First-principles data

hexagonal YNiSi (P-6m2, No. 187) (fixed YAuSi cell) was studied in AM05, where its computed bandgap equals 0.00 eV.

Within PBEsol, cubic K2LiTlCl6 (Fm-3m, No. 225) is found to have a volume of 26.1 Å³ per atom.

Within HISS, cubic AgYScAl (F-43m, No. 216) is found to have a compression modulus of 76 GPa.

scheelite-type YAsO4 (I41/a) was studied in r2SCAN, where its computed smallest direct gap equals 4.914 eV.

cubic TaSi (P2_13, No. 198) was studied in r2SCAN, where its crystallographic density Dx equals 11.00 g/cm3, its mean nearest-neighbour distance equals 2.543 Å, its lattice parameter a equals 5.016 Å and its average distance from the Ta site to its 13 nearest neighbors equals 2.870 Å.

orthorhombic TaIr (Cmcm, No. 63) was studied in PBEsol, where its frequency of the lowest Γ-point optical mode (negative values denote imaginary frequencies) equals 101.1 cm⁻¹, its electron-phonon coupling parameter equals 0.505 and its electron mean free path λ (300 K) equals 5.898 nm.

tetragonal RbKLi2Se2 (P4mm, No. 99) (-1.5% (110) biaxial strain) was studied in DD-RSH-CAM, where its computed bandgap equals 4.45 eV.

cubic tungsten triselenide (Im-3, No. 204) was studied in GAM, where its volume equals 23.8 Å³ per atom.

orthorhombic Cs3Au2Br (Immm, No. 71) (external pressure of 1 GPa) was studied in HSE06, where its computed smallest direct gap equals 3.181 eV.

Within r2SCAN, orthorhombic Ta3NbW4 (Cmmm, No. 65) is found to have an electron-phonon coupling parameter of 0.479 and an electron mean free path λ (300 K) of 10.57 nm.

Within PBEsol, rock-salt magnesium monoxide is found to have an εs of 10.3. As measured, it has a static permittivity of 10 (cubic).

Within PBEsol+DMFT, MoPt2-type VPt2 (Immm) (-2.25% biaxial strain in the (010) plane) is found to have a long-time d-shell moment in the paramagnet (maximum over sites) of 0.259 Bohr magnetons, a max. d-shell μ_inst of 1.891 Bohr magnetons and a quasiparticle mass enhancement of 1.233.

Within r2SCAN, monoclinic Ag2Se3Mo3O16 (C2, No. 5) (remark: doubtful) is found to have a directionally averaged hole effective mass (harmonic mean) of 5.554 m_0.

CaIrRuSn2 (I-4m2) was studied in LDA, where its DOS within ~0.2 eV of EF equals 0.549 states/eV per atom.

monoclinic Mg2ScWO6 (C2/m, No. 12) was studied in HSE06, where its volume equals 11.0 Å³ per atom.

hexagonal RbYS2 (P6_3/mmc, No. 194) was studied in r2SCAN-L, where its computed bandgap equals 2.60 eV. Measurements on RbYS2 (R-3m) find an optical gap of 4.04 eV (at room temperature, from photoluminescence excitation spectra, on an Eu-doped single crystal).